GGA-PBEsol gives NaLiS2 (P3m1, No. 156) (+1.5% biaxial strain in the (0001) plane, other dimensions held) a strain energy Es of 2.072 meV per atom and a mean in-plane normal stress in the tension-positive convention of 1.245 GPa.

GGA-PBEsol predicts that YScN2 (I41/amd, No. 141) has a lattice parameter a of 4.690 Å, a c-axis lattice parameter of 9.293 Å, a crystal density of 5.261 g/cm3 and an avg. NN distance rNN of 2.269 Å.

GGA-PBEsol predicts that PbSrTa2O6 (P4/mmm) has a formation energy from the elements of -2.53 eV/atom.

SevenNet-0 (machine-learned potential) gives Ni3Fe (C2/m, No. 12) a formation energy from the elements of -0.04 eV/atom.

GGA-PBEsol gives Ti2N2S (Cmc21, No. 36) (at 8 GPa) a first-shell N bond distance (max.) of 2.006 Å and a ΔV/V of -20.25 %.

r²SCAN gives tetragonal thallium indium diselenide (I4/mcm, No. 140) a formation energy from the elements of -0.68 eV/atom.

MACE-MPA-0 (machine-learned potential) predicts that gold (Au) (Fm-3m, No. 225) has a G_Hill of 19.48 GPa, an E_VRH of 55.75 GPa, an elastic constant C11 of 151.0 GPa, an elastic constant C12 of 127.2 GPa, an elastic constant C44 of 27.16 GPa and a Poisson's ratio (Hill) of 0.431. When it is measured, the shear modulus is 27 GPa (fcc), the Young's modulus is 78 GPa (fcc), the C11 is 192.3 GPa (fcc, 298 K), the C12 is 166 GPa (single crystal), the C44 is 42 GPa (cubic, single crystal, 296.5 K) and the Poisson's ratio is 0.42.

GGA-PBEsol gives Co3Al5 (Pm) a V/N of 12.6 Å³ per atom.

PBE+U gives Li2BiNbO6 (R-3, No. 148) a theoretical direct band gap of 1.173 eV.

r²SCAN predicts that Ta4Ru2N3 (C2/m, No. 12) has a DOS near EF (about ±0.2 eV) of 0.565 states/eV per atom.

GGA-PBEsol gives ScAlN2 (R-3m, No. 166) (+2% uniaxial strain along [11-20]) (remark: without LO-TO splitting) a highest optical phonon frequency at Γ of 674 cm⁻¹.

r²SCAN gives AgCo3 (Pm-3m, No. 221) a magnetization M of 1.45 Bohr magnetons per atom.

GGA-PBE predicts that lithium zinc phosphide (LiZnP) (F-43m, No. 216) (+1% uniaxial strain along [001]) has a V/N of 15.9 Å³ per atom. Measurements on unstrained LiZnP (F-43m) find a volume of 16.08 Å³/atom (diffraction).

GGA-PBEsol gives FeNiP2Br2 (Pm) (-2.4% biaxial strain in the (001) plane) a lattice parameter a of 5.149 Å, a lattice parameter b of 3.306 Å, a c-axis lattice parameter of 5.686 Å, a crystal density of 5.773 g/cm3, an avg. NN distance rNN of 2.253 Å and a smallest first-neighbour distance of phosphorus of 2.138 Å.

PBE+U predicts that RbMnSn3O8 (Cm, No. 8) has a maximum local spin moment of 3.900 μ_B.

PET-OMat-S (machine-learned potential) gives ScAg4 (I4/m, No. 87) a V/N of 18.2 Å³ per atom. Measurements on it find a volume of 17.58 Å³/atom (diffraction).

GGA-PBE predicts that Pd4GeSi (Pmmn, No. 59) has a crystal density of 9.771 g/cm3, an avg. NN distance rNN of 2.497 Å, a lattice parameter a of 4.378 Å, a lattice parameter b of 5.681 Å, a c-axis lattice parameter of 7.194 Å and an average distance from the Pd site to its first coordination shell of 2.799 Å.

GGA-PBEsol gives NaZrS2 (R3m) a DOS near EF (about ±0.2 eV) of 0.414 states/eV per atom and a mean Fermi velocity ⟨vF⟩ of 4.831 10⁵ m/s.

r²SCAN predicts that rock salt cesium bromide has a polycrystalline transverse sound velocity of 1.217 km s⁻¹ and a Debye temperature from elastic constants of 110.7 K. Experiment gives CsBr (CsCl type, Pm-3m) a transverse speed of sound of 1.408 km/s (single crystal, 298 K, Hill average of single-crystal constants, ultrasonic pulse). Experiment gives CsBr (Pm-3m) a Debye temperature of 151 K.

GGA-PBE predicts that AlSn (P63/mmc) (on the lattice of GaSn) has a DOS near EF (about ±0.2 eV) of 0.484 states/eV per atom and a mean Fermi velocity ⟨vF⟩ of 10.17 10⁵ m/s.

LAK predicts that FePtPdNi (Pmmm, No. 47) (+1.5% biaxial strain in the (010) plane, other dimensions held) has a magnetization M of 1.28 Bohr magnetons per atom.

LDA predicts that MnCdSeTe (P3m1, No. 156) has a magnetization M of 1.18 Bohr magnetons per atom.

GGA-PBEsol gives CaPb3 (Pm-3m, No. 221) (on the lattice of LaPb3) a B0 of 42 GPa.

GW (G0W0@PBE) predicts that Ga2PSb (P-4m2) (+1.5% biaxial strain in the (001) plane) has a theoretical E_gap of 0.58 eV.

r²SCAN predicts that SnGe (P63mc, No. 186) (-2.4% uniaxial strain along [0001]) has a V/N of 28.3 Å³ per atom.

GGA-PBEsol gives SnSiO4 (F-43m, No. 216) (on the lattice of GeSiO4) (remark: doubtful) an avg. NN distance rNN of 1.592 Å.

GGA-PBEsol gives hexagonal close-packed rhenium (-0.75% biaxial strain in the (0001) plane) (remark: without LO-TO splitting) a highest optical phonon frequency at Γ of 120 cm⁻¹.

LAK predicts that Mo3Nb3Al2C4 (P-3m1) (-0.5% uniaxial strain along [11-20]) has a V/N of 13.3 Å³ per atom.

PW91 predicts that cubic CsO4Cl (F-43m, No. 216) (+2.4% biaxial strain in the (001) plane, other dimensions held) has a lowest Γ-point phonon frequency excluding acoustic modes (imaginary reported as negative) of -37.83 cm⁻¹.

GGA-PBE gives Nb3VB4 (Pm, No. 6) a formation energy from the elements of -0.77 eV/atom.

GGA-PBE gives TaNbAsP (Cm, No. 8) (-1.2% uniaxial strain along [010]) a V/N of 16.7 Å³ per atom.

PBE+D3(BJ) predicts that In7P6As (R3m, No. 160) (+1.6% biaxial strain in the (0001) plane) has a theoretical E_gap of 0.28 eV.